Calculated properties

crystal & space group & system & theory & remark & result & experiment \\
\hline
NbTa2C3(010) surface & Immm, no. 71 & 4.4 Å film & PET-OMat-S (machine-learned potential) & - & surface energy γ 1.42 J/m^2 & - \\
ThN & - & (001)-oriented film, about 13 Å thick & PBEsol & - & DOS within ~0.2 eV of E_F 0.411 states/eV per atom & - \\
WNbTaP3 & P3m1, no. 156 & - & PBE & - & DOS within ~0.4 eV of E_F 0.343 states/eV per atom & - \\
Ga3AlAs3Sb & Pmm2, no. 25 & - & rSCAN & doubtful: it includes the strain energy of another functional's geometry & formation energy per atom -0.43 eV per atom & - \\
Al10InMg & C2/m, no. 12 & - & PBEsol & - & volume per atom 17.4 Å³ per atom & - \\
CoRuGeSi(100) surface & P21, no. 4 & 13.9 Å film & LDA & doubtful: it includes the strain energy of another functional's geometry & surface energy γ 2.30 J/m^2 & - \\
ZnO(110) surface & F-43m, no. 216 & 9.7 Å film & AM05 & - & ionization energy 5.94 eV & ZnO (P63mc): ionisation energy 8 eV (approximate) \\
Al2O3 & R-3 & neutral Al vacancy (site 3 of 3), 40-atom cell, Al-rich & PBE & - & defect formation enthalpy ΔH_f 10.83 eV & - \\
PdRb2C2(11-20) surface & P-3m1, no. 164 & 10.9 Å film & HSE06 & - & computed smallest valence-to-conduction band gap at the same k-point 2.055 eV & bulk PdRb2C2 (P-3m1): smallest direct gap 2.77 eV (powder, diffuse reflectance) \\
Ge2Si & Cm & neutral Ge vacancy (next to 4 Ge), 30-atom cell & PBE & - & average outward breathing displacement of the defect's nearest neighbours -0.256 Å; greatest distance moved by any host atom 0.388 Å & - \\
TiCr2S4 & C2/m, no. 12 & - & HSE06 & - & net magnetic moment μ 0.86 μ_B/atom & - \\
Ga3TeSe2 & - & two-dimensional (2D) nanosheet & r2SCAN & - & mean distance to the closest neighbouring atom 2.471 Å; height difference Δz between the highest and lowest atoms 5.080 Å; unit-cell parameter a 3.888 Å; unit cell dimension b 22.77 Å; mean separation ⟨d⟩ between tellurium and its 3 closest neighbors 2.661 Å; mean separation ⟨d⟩ between selenium and its 3 closest neighbors 2.481 Å & - \\